* TiLi5P3 (Imm2, no. 44): HSE06 average volume per atom 16.6 A^3/atom
* VCsN2 (Fd-3m, no. 227): r2SCAN+rVV10 bulk modulus B_0 119 GPa
* OsSbSe (P2_1/c, no. 14), (1 1 -1) surface: r2SCAN+rVV10 surface formation energy 1.50 J m-2
* TaCaSbO6 (Pna2_1, no. 33): r2SCAN shear modulus 85 GPa, elastic modulus (E) 212 GPa
* Hf8PdC4Br8 (P3m1, no. 156): PBEsol shear modulus 23 GPa, elastic modulus (E) 60 GPa
* B1 barium sulfide: HSE06 magnetic moment per atom 0.00 μ_B/atom
* Ta2HfC3 (C2/m, no. 12): r2SCAN formation energy per atom -0.85 eV per atom
* SiAs (P63/mmc), interstitial H: the study of a defect (r2SCAN+rVV10, against HSE06's band edges) defect formation energy (DFE) with E_F at the center of the band gap, under defect-favoring growth conditions 1.58 eV
* LaYO2CN2 (P2_1/m, no. 11), (1 1 1) surface: r2SCAN+rVV10 ionization potential (semilocal DFT) 5.51 eV, depth of the conduction band minimum below the vacuum level in semilocal DFT 1.51 eV
* Ba2AgReO6 (Fm-3m): r2SCAN formation energy per atom -2.19 eV per atom
* TiSb12O20 (I23, no. 197): r2SCAN computed band gap E_g 2.80 eV
* Mn5O8 (Pmn21): r2SCAN+U OH adsorption free energy 1.00 eV, overpotential for the oxygen evolution reaction (OER) 0.91 V, ΔG_O* − ΔG_OH* 2.14 eV, distance of the descriptor ΔG(*O) − ΔG(*OH) from 1.6 eV 0.54 eV
* orthorhombic germanium monosulfide: r2SCAN+rVV10 average volume per atom 20.9 A^3/atom [experiment: volume = 20.48 Å³/atom (diffraction)]
* NiW3B3 (Cmcm, no. 63): r2SCAN magnetic moment per atom 0.00 μ_B/atom
* Al3W (C2/m, no. 12), (1 0 0) surface: r2SCAN electron work function 4.40 eV
* ZrCaSr3O6 (R-3c, no. 167): r2SCAN theoretical density 4.85 g/cm3, E_hull (compound itself excluded from the hull) 45 meV atom⁻¹, cohesive energy E_c 6.00 eV per atom